V3Mo2 (R-3m) was studied in PET-OMat-S (machine-learned potential), where its GH equals 46.55 GPa, its modulus of elasticity (Hill average) equals 129.9 GPa, its C11 equals 265.7 GPa, its C12 equals 170.4 GPa, its C13 equals 185.3 GPa and its C33 equals 244.9 GPa.
In experiments on unstrained NbC (face-centred cubic, Fm-3m), the density is 7.85 g/cm³ (theoretical density). Within r2SCAN meta-GGA, hexagonal NbC (P-6m2, no. 187) (-0.8% strain applied along the [0001] axis) is found to have an a-axis length of 3.064 Å, a c-axis length of 2.840 Å, a ρ of 7.545 g/cm³, an average nearest-neighbor distance of 2.268 Å, a minimum distance from C to its nearest neighbors of 2.268 Å and a distance from carbon to the furthest atom in its first coordination sphere of 2.268 Å.
Within r2SCAN meta-GGA, hexagonal KSnP (P6_3mc, no. 186) is found to have a volume of 29.6 Å3/atom.
Experimentally, Fe3Ge (P63/mmc) has a volume of 12.21 Å³/atom (diffraction). D019 Fe3Ge (P63/mmc) was studied in PET-OMat-S (machine-learned potential), where its volume equals 11.9 Å3/atom.
Within GGA-PBEsol, tetragonal Gd2Sc2O (P4/mmm, no. 123) (at 8 GPa) is found to have a volume of 19.2 Å3/atom.
orthorhombic Co5GaC2 (Immm, no. 71) ((001) biaxial strain, ε = +0.5%) was studied in GGA-PBEsol, where its magnetic moment equals 0.00 Bohr magnetons per atom.
Within MACE-MPA-0 (machine-learned potential), rhombohedral Cs3In3As2 (R-3m, no. 166) is found to have a GH of 8.24 GPa, a modulus of elasticity (Hill average) of 20.66 GPa, a C11 of 27.92 GPa, a C12 of 12.36 GPa, a C13 of 7.13 GPa and a C33 of 19.97 GPa.
Within GGA-PBEsol, Co7Ag (Fm-3m) is found to have a compression modulus of 218 GPa.
LuPt2Ge2 (I4/mmm) was studied in PET-OMat-S (machine-learned potential), where its formation enthalpy equals -0.72 eV atom⁻¹.
tetragonal TiNb2Cu (P4mm, no. 99) was studied in RPA@r2SCAN, where its formation enthalpy equals 0.04 eV atom⁻¹.
Within r2SCAN meta-GGA, tetragonal YRh2B2C (I4/mmm, no. 139) (at 5 GPa) is found to have a lowest zone-center optical phonon frequency (negative if imaginary) of 110.2 cm⁻¹.
Within PET-MAD-S 1.6 (machine-learned potential), monoclinic BeZnSnGeP4 (C2, no. 5) is found to have a volume of 20.0 Å3/atom.
rhombohedral RuCo3Ni3 (R3m, no. 160) ((0001) biaxial strain, ε = +1.5%) was studied in GGA-PBEsol, where its volume equals 11.2 Å3/atom.
Within revTPSS, TaWSi4 (P4/nmm) (remark: doubtful: it includes the strain energy of another functional's geometry) is found to have a formation enthalpy of -0.53 eV atom⁻¹.
rhombohedral Sc4RhCo2Zn (R-3m, no. 166) was studied in GGA-PBEsol, where its volume equals 15.8 Å3/atom.
Within r2SCAN meta-GGA, rhombohedral Sc3Al2Ga2N7 (R3m, no. 160) is found to have a volume of 10.0 Å3/atom.